{"formula": "monoclinic Mg2Ga", "sg": "No. 12", "xc": "mBEEF", "remark": "doubtful: it includes the strain energy of another functional's geometry", "total energy with respect to the P-62c structure [meV/atom]": 55.90}
{"formula": "cubic Sr2NiTaO6", "sg": "No. 225", "case": "ferromagnetic", "xc": "MS-PBEl", "net magnetic moment μ [Bohr magnetons per atom]": 0.10}
{"formula": "Lu2SnO", "sg": "P4/nmm", "xc": "WC", "DOS near EF (about ±0.2 eV) [states/eV per atom]": 0.172}
{"formula": "trigonal Mo2CoNi2Si4", "sg": "No. 156", "xc": "PET-OMat-S (machine-learned potential)", "remark": "without LO-TO splitting", "highest phonon wavenumber at q = 0 (without LO–TO splitting) [cm^-1]": 370}
{"formula": "triclinic C12H12Br2Cl2AuN2", "sg": "No. 2", "xc": "MVS", "DOS near EF (about ±0.4 eV) [states/eV per atom]": 0.091}
{"formula": "trigonal CsHgAlCl6", "sg": "No. 149", "xc": "r2SCAN meta-GGA", "CBM effective mass [m0]": 0.99}
{"formula": "USbS", "sg": "I4/mmm", "xc": "MACE-MPA-0 (machine-learned potential)", "formation energy [eV atom⁻¹]": -0.85}
{"formula": "tetragonal WOS", "sg": "No. 129", "xc": "HSEsol", "calculated energy band gap [eV]": 0.00}
{"formula": "rhombohedral Pt2Cu3", "sg": "No. 166", "xc": "PET-OMat-S (machine-learned potential)", "elastic stiffness c44 [GPa]": 48.90, "Poisson's ratio from the Hill-averaged bulk and shear moduli": 0.333, "longitudinal wave velocity of the polycrystalline aggregate [km s⁻¹]": 4.374, "S-wave velocity of the polycrystalline material [km s⁻¹]": 2.189, "Debye temperature from elastic constants [K]": 306.2}
{"formula": "orthorhombic PdZn4", "sg": "No. 71", "xc": "DFT (PBEsol)", "lowest zone-centre optic mode frequency (negative when imaginary) [cm^-1]": 70.78}
{"formula": "trigonal Ca2Al2S5", "sg": "No. 164", "xc": "PET-MAD-S 1.6+D3(BJ) (machine-learned potential)", "formation energy [eV atom⁻¹]": -1.81}
{"formula": "monoclinic K2Se5 (potassium pentaselenide)", "sg": "No. 12", "xc": "B1WC", "calculated energy band gap [eV]": 1.55}
{"formula": "tetragonal TiNi2In", "sg": "No. 123", "xc": "DFT (PBEsol)", "calculated energy band gap [eV]": 0.00}
{"formula": "NiCo", "sg": "Pmma", "case": "at 9 GPa", "xc": "DFT (PBEsol)", "cell volume per atom [Å³/atom]": 10.0}
{"formula": "tetragonal MgCdZn2S4", "sg": "No. 121", "case": "+2.25% (001) biaxial strain, out-of-plane dimension fixed", "xc": "HSE06 hybrid DFT", "calculated energy band gap [eV]": 3.00}
{"formula": "tetragonal Ge2Si", "sg": "No. 139", "case": "starting prototype: MoSi2", "xc": "AM05", "formation energy [eV atom⁻¹]": 0.32}
{"formula": "rhombohedral Ta5Ge2C3", "sg": "No. 166", "xc": "r2SCAN meta-GGA", "DOS near EF (about ±0.2 eV) [states/eV per atom]": 0.433}
{"formula": "tetragonal UGeO4", "sg": "No. 141", "xc": "r2SCAN meta-GGA", "formation energy [eV atom⁻¹]": -2.74}
{"formula": "tetragonal Co4AgRu5", "sg": "No. 123", "case": "constrained to the Co4AgAl5 lattice", "xc": "PBEsol+DMFT", "highest long-lived on-site d-electron moment in the paramagnetic (PM) phase [Bohr magnetons]": 0.913, "maximum short-time (τ = 0) d-shell moment [Bohr magnetons]": 1.653, "QP mass enhancement": 2.034}
{"formula": "monoclinic Zr2Ir2Al3Ga", "sg": "No. 8", "case": "+2% (010) biaxial strain", "xc": "mBEEF", "DOS near EF (about ±0.2 eV) [states/eV per atom]": 0.426}
{"formula": "monoclinic TaVPd10", "sg": "No. 12", "xc": "r2SCAN meta-GGA", "lattice parameter a [angstrom]": 7.871, "unit-cell edge length b [angstrom]": 7.871, "c [angstrom]": 6.134, "density ρ [g cm⁻³]": 11.96, "avg. NN distance rNN [angstrom]": 2.720, "interaxial angle β in the conventional cell [deg]": 108.7}
{"formula": "trigonal Ir3Ni2Cu", "sg": "No. 156", "xc": "TM", "DOS near EF (about ±0.2 eV) [states/eV per atom]": 1.331}
{"formula": "ilmenite-type LiNbO3", "sg": "R-3", "case": "+0.75% uniaxial strain along [1-100]", "xc": "RS-DDH", "calculated Eg^dir [eV]": 6.159, "experiment": "unstrained LiNbO3 (R3c): smallest direct gap 4.0 eV (single crystal, 298 K, direct transition)"}
{"formula": "trigonal Ba3SSe2", "sg": "No. 164", "xc": "MACE-MPA-0 (machine-learned potential)", "cell volume per atom [Å³/atom]": 36.0}
{"formula": "tetragonal CdZrN2", "sg": "No. 141", "case": "uniaxially strained by +0.5% along [001]", "xc": "HLE17", "calculated energy band gap [eV]": 1.07}
{"formula": "rhombohedral Pt3Mn4", "sg": "No. 146", "case": "10 GPa", "xc": "r2SCAN meta-GGA", "remark": "not the ground state", "DOS near EF (about ±0.2 eV) [states/eV per atom]": 0.604, "degree of spin polarisation around EF [%]": -33.99, "maximum spin magnetic moment on a single atom [Bohr magnetons]": 3.965}
{"formula": "triclinic CuAg3Hg2Si2S8", "sg": "No. 1", "case": "0.5 GPa", "xc": "DFT (PBEsol)", "orientationally averaged effective hole mass (harmonic average) [m0]": 0.499}
{"formula": "Zr6SiSb2", "sg": "P-62m", "xc": "BEEF-vdW", "DOS near EF (about ±0.2 eV) [states/eV per atom]": 0.466}
{"formula": "tetragonal Ni5GaAs", "sg": "No. 123", "case": "constrained to the Ni5MgAs lattice", "xc": "r2SCAN meta-GGA", "DOS near EF (about ±0.2 eV) [states/eV per atom]": 0.253}
{"formula": "triclinic C8H8ClNO6", "sg": "No. 2", "case": "6 GPa", "xc": "HSE06+D3", "cell volume per atom [Å³/atom]": 8.2, "experiment": "C8H8ClNO6 (P-1) at ambient pressure: volume 10.37 Å³/atom (223 K, diffraction)"}
{"formula": "rhombohedral Ti3Nb3Pb2", "sg": "No. 155", "xc": "HSE06 hybrid DFT", "DOS near EF (about ±0.2 eV) [states/eV per atom]": 0.571, "degree of spin polarisation around EF [%]": -7.98, "maximum spin magnetic moment on a single atom [Bohr magnetons]": 0.698}
{"formula": "rhombohedral Bi2RuFeO6", "sg": "No. 166", "xc": "DFT (PBEsol)", "formation energy [eV atom⁻¹]": -1.03}